{"formula": "Lu2S (lutetium sulfide)", "sg": "P4/nmm", "xc": "LDA", "atomic volume [Å3/atom]": 21.8}
{"formula": "CuInGeS4", "sg": "I-4", "case": "+1% biaxial strain in the (100) plane", "xc": "r2SCAN", "atomic volume [Å3/atom]": 22.6}
{"formula": "InTi2AlSb4 (indium titanium aluminum antimonide)", "sg": "R3m", "xc": "PBEsol", "atomic volume [Å3/atom]": 27.5}
{"formula": "RbAgC2 (rubidium silver carbide)", "sg": "P4/mmm", "xc": "LDA", "atomic volume [Å3/atom]": 24.5}
{"formula": "NH4At", "sg": "Imm2", "case": "+2% biaxial strain in the (001) plane", "xc": "r2SCAN", "atomic volume [Å3/atom]": 17.6}
{"formula": "CaGa2As2O7", "sg": "R32", "xc": "r2SCAN", "atomic volume [Å3/atom]": 15.2}
{"formula": "BiGa3S2Te4", "sg": "R3m", "xc": "HSE06+D3(BJ)", "atomic volume [Å3/atom]": 24.6}
{"formula": "AgHg2AlSe2S2", "sg": "Cm", "xc": "PET-MAD-S 1.6 (machine-learned potential)", "atomic volume [Å3/atom]": 25.4}
{"formula": "Ca2Mg4PdPt3", "sg": "Amm2", "xc": "PET-OMat-S (machine-learned potential)", "atomic volume [Å3/atom]": 21.1}
{"formula": "Fr3Cs3H2Br4", "sg": "C2/m", "xc": "PBEsol", "atomic volume [Å3/atom]": 42.5}
{"formula": "Ag-In compound AgIn2", "sg": "P6_3/mmc", "xc": "PBEsol", "atomic volume [Å3/atom]": 21.8, "lab value": "AgIn2 (I4/mcm): volume 22.17 Å³/atom (diffraction)"}
{"formula": "Ti-Ni compound TiNi4", "sg": "I4/m", "xc": "rev-vdW-DF2", "atomic volume [Å3/atom]": 11.4}
{"formula": "Ba-Bi compound BaBi", "sg": "P-6m2", "xc": "r2SCAN", "atomic volume [Å3/atom]": 46.0}
{"formula": "IrGe2 (iridium germanide)", "sg": "Pnnm", "xc": "r2SCAN", "atomic volume [Å3/atom]": 17.1}
{"formula": "Ga7P5Sb2", "sg": "R3m", "xc": "r2SCAN+D4", "atomic volume [Å3/atom]": 22.3}
{"formula": "Cr-Cu compound CrCu5", "sg": "Cmmm", "xc": "HSEsol", "remark": "not the ground state", "atomic volume [Å3/atom]": 12.2}
{"formula": "MgCd3O4", "sg": "P-4m2", "xc": "PET-OMAD-S (machine-learned potential)", "atomic volume [Å3/atom]": 15.0}
{"formula": "Zn2TiGeO6", "sg": "R3", "xc": "optB88-vdW", "atomic volume [Å3/atom]": 10.2}
{"formula": "CdSiN2", "sg": "I-42d", "case": "at p = 15 GPa", "xc": "LDA", "atomic volume [Å3/atom]": 10.7}
{"formula": "V2AlC MAX phase", "sg": "P63/mmc", "case": "-1.5% biaxial strain in the (11-20) plane", "xc": "r2SCAN", "atomic volume [Å3/atom]": 11.6}
{"formula": "InSbO2", "sg": "R-3m", "xc": "r2SCAN", "atomic volume [Å3/atom]": 16.0}
{"formula": "Ti3Zn2NiInAl2", "sg": "Amm2", "xc": "PBEsol", "atomic volume [Å3/atom]": 15.2}
{"formula": "Y2Au2Te (yttrium gold telluride)", "sg": "P-6m2", "xc": "HSE06", "atomic volume [Å3/atom]": 26.7}
{"formula": "ZrTi2O (zirconium titanium oxide)", "sg": "Imma", "xc": "r2SCAN", "remark": "doubtful: the cells may differ in a second way, such as a distortion that only some of them made, so their differences needn't come from the stated change", "atomic volume [Å3/atom]": 14.9, "lab value": "ZrTi2O (Cmmm): volume 15.04 Å³/atom (diffraction)"}
{"formula": "Ga3In2P4Sb", "sg": "Cm", "xc": "HSE03", "atomic volume [Å3/atom]": 24.0}
{"formula": "beryllium telluride", "sg": "P4_2/mnm", "xc": "SevenNet-l3i5 (machine-learned potential)", "atomic volume [Å3/atom]": 23.9}
{"formula": "Ti-In-Ga compound Ti3InGa2", "sg": "P4/mmm", "xc": "PBEsol", "atomic volume [Å3/atom]": 16.2}
{"formula": "silyl bromide", "sg": "Cmc2_1", "case": "at p = 2 GPa", "xc": "MACE-MPA-0+D3(BJ) (machine-learned potential)", "atomic volume [Å3/atom]": 14.8}
{"formula": "lead difluoride", "sg": "Fm-3m", "xc": "PBEsol", "atomic volume [Å3/atom]": 17.1, "lab value": "volume 18.02 Å³/atom (diffraction)"}
{"formula": "CaIrMnSi2 (calcium iridium manganese silicide)", "sg": "I-4m2", "xc": "HSE06", "atomic volume [Å3/atom]": 16.8}
{"formula": "HfZr3SeTe7", "sg": "Pm", "xc": "r2SCAN+D3(BJ)", "atomic volume [Å3/atom]": 30.3}
{"formula": "Au-In compound AuIn2", "sg": "C2/c", "xc": "HSE03", "atomic volume [Å3/atom]": 22.4, "lab value": "AuIn2 (Fm-3m): volume 22.91 Å³/atom (diffraction)"}